First-principles data

| Formula | Symmetry | Case | Functional | Remark | Average electron effective mass [m_0] | measured |
|---|---|---|---|---|---|---|
| SrY2Se2S2 | P2/m, No. 10 | 1 + 1 superlattice | r2SCAN | doubtful | 0.45 | - |
| Re2AlGaSi2 | P4mm | 1 + 1 superlattice | r2SCAN | - | 0.50 | - |
| CuAu-ordered CuInS2 | P-4m2 | - | HSE06 | - | 0.15 | CuInS2 (I-42d): electron mass 0.16 m_e |
| K6OSeS | P3m1, No. 156 | 1 + 1 superlattice | r2SCAN | - | 0.36 | - |
| rhombohedral KNbO3 | R3m | - | PBEsol | - | 0.67 | - |
| ordered ZnSe0.5S0.5 | P-4m2, No. 115 | 4 + 4 superlattice | r²SCAN+D3(BJ) | - | 0.16 | - |
| CsKCAs2 | Cm | 1 + 1 superlattice | HSE06 | doubtful | 0.96 | - |
| BaSrOTe | P4/nmm, No. 129 | 1 + 1 superlattice | PBEsol | - | 0.34 | - |
| ordered SnZn0.5Cd0.5Te2 | P3m1, No. 156 | 1 + 1 superlattice | r²SCAN+rVV10 | doubtful: the gap is so narrow that the bands may be inverted | 0.30 | - |
| phosphonitrilic chloride (PNCl2) | Cmc2_1, No. 36 | - | rev-vdW-DF2 | - | 1.89 | - |
| ordered Al0.5Ga0.5N | P3m1, No. 156 | 3 + 3 superlattice | r2SCAN | - | 0.27 | - |
| delafossite silver indium oxide | R-3m, No. 166 | - | r²SCAN+D4 | - | 0.32 | - |
| ZnCdC2N4 | P-3m1 | 3 + 3 superlattice | rVV10 | - | 0.67 | - |
| LaYZn2As2O2 | P21/m | 2 + 2 superlattice | r2SCAN | - | 0.25 | - |
| ordered Cd0.5Hg0.5CN2 | R-3m, No. 166 | 2 + 2 superlattice | PBEsol | - | 0.82 | - |
| FrCsPtH2 | I4mm, No. 107 | 1 + 1 superlattice | r2SCAN | - | 0.37 | - |
| Mg4S2SeTe | P-4m2 | - | GLLB-SC | - | 0.31 | - |
| CaMgSn2O6 | Amm2, No. 38 | 1 + 1 superlattice | TPSS | - | 0.27 | - |
| indium(I) bromide (InBr) | Fm-3m, No. 225 | - | r2SCAN | - | 0.25 | - |
| CeSnO4 | P4/mmm | 1 + 1 superlattice | r²SCAN+D3(BJ)-ATM | - | 0.32 | - |
| LaGaTe2 | Pmn2_1, No. 31 | - | PBEsol | - | 0.49 | - |
| scandium niobate (ScNbO4) | P2_12_12, No. 18 | - | PBEsol | - | 1.92 | - |
| NiPtO4 | P-3m1 | 1 + 1 superlattice | rVV10 | - | 1.05 | - |
| delafossite silver gallium oxide | R-3m, No. 166 | - | r2SCAN | - | 0.35 | - |
| InGaP2 | Cmmm | 3 + 3 superlattice | SCAN+rVV10 | doubtful | 0.13 | InGaP2 (alloy, F-43m): electron mass 0.092 m_e (film, optically detected cyclotron resonance) |
| ordered ZnTe0.25S0.25Se0.5 | I-4, No. 82 | 1 + 1 superlattice | r2SCAN | - | 0.14 | - |
| BaGaBi | P3m1 | - | PBEsol | doubtful: the gap is so narrow that the bands may be inverted | 0.32 | - |
| Sr2Ag2Bi2Se3S3 | P-1 | 2 + 2 superlattice | r2SCAN | - | 0.32 | - |
| Fr2PtH2 | I4/mmm, No. 139 | - | r2SCAN | - | 0.34 | - |
| BeMgCdSSe2 | Pmm2, No. 25 | 1 + 1 superlattice | HSE06 | - | 0.21 | - |
| B4SbAsP2 | Pm, No. 6 | 1 + 1 superlattice | PBEsol | doubtful: the gap is so narrow that the bands may be inverted | 0.29 | - |
| Ac2H2ClFI2 | R3m, No. 160 | 1 + 1 superlattice | rVV10 | - | 0.79 | - |